MgSbO2F in P21/m, +2% uniaxial deformation along [001] by LDA (VWN) → calculated band gap 3.36 eV
delafossite YCuO2 in R-3m, +2% equibiaxial strain in (11-20), other strain components zero by r²SCAN+SOC → calculated band gap 2.80 eV; vs measured: unstrained YCuO2 (phase not stated): optical gap 3.5 eV
CaPbO3 (calcium metaplumbate) in C2/m by DSH → calculated band gap 3.04 eV
TiCo2Pt in P4/mmm by HSE06 (remark: doubtful) → calculated band gap 0.00 eV
BaCaPd2O6 in Amm2 by HSE06 → calculated band gap 2.09 eV
Y6In3PN2 in C2/m by vdW-DF2 → calculated band gap 0.00 eV
MgTe (magnesium telluride) in F-43m by mTASK → calculated band gap 4.87 eV; vs measured: band gap 3.5 eV (quoted in the Experimental column of Table 1)
CaAl2SiSn in P3m1, on the lattice of SrAl2SiSn by r²SCAN → calculated band gap 0.00 eV
L12 ZrPt3 in Pm-3m by HSE06 → calculated band gap 0.00 eV
Na2LiRhCl6 in R3, uniaxially strained by +1.6% along [0001], zero transverse strain by PBEsol → calculated band gap 1.96 eV
Al5As4Sb in R3m, constrained to the Ga5As4Sb lattice by WC → calculated band gap 0.63 eV
GaN (gallium nitride) in P42/mnm by vdW-DF3-opt2 → calculated band gap 1.72 eV; vs measured: GaN (hexagonal, P63mc): band gap 3.5 eV (0 K)